compound; space group; system; theory; remark; result; experiment
Ba2SrSnN; Imma; -; r2SCAN+rVV10; the magnetic order is undecided; "largest atomic moment 0.30 μB; magnetisation 0.06 T; size of the spin polarisation at Fermi level 72 %; lead of parallel spins over the best other order 0.5 meV per magnetic atom"; -
KY(CO3)2; C2/c; -; r2SCAN meta-GGA; -; volume 13.0 Å³ per atom; -
Pb₃O₂(SeO₃); Cmc2₁; -; DFT (PBE); -; "density 6.48 g/cm³; energy above competing phases 30 meV/atom; cohesive energy 4.05 eV/atom"; Pb3O2(SeO3) (orthorhombic, Cmc21): density 7.98 g/cm³ (single crystal, calculated from X-ray cell)
Cs₂TlPI₆; Fm-3m; -; r2SCAN meta-GGA; -; volume 44.6 Å³ per atom; -
Fe3AlO6; R3m; -; r2SCAN meta-GGA; -; net magnetic moment 0.50 μB per atom; -
B2AsP; I-42d; -; r2SCAN meta-GGA; -; formation energy -0.29 eV per atom; -
LiMgCrF₆; P4₂nm; double counting: following, kelvin: 1200; PBEsol+DMFT at 1200 K; -; magnetic ions' share of the states at the poorer edge of the gap by DMFT, taken as 0 if there is no gap or a wide band sets it 89 %; -
UIrGe; Pnma; -; r2SCAN meta-GGA; -; computed band gap 0.00 eV; band gap 0 eV (a metal, no gap)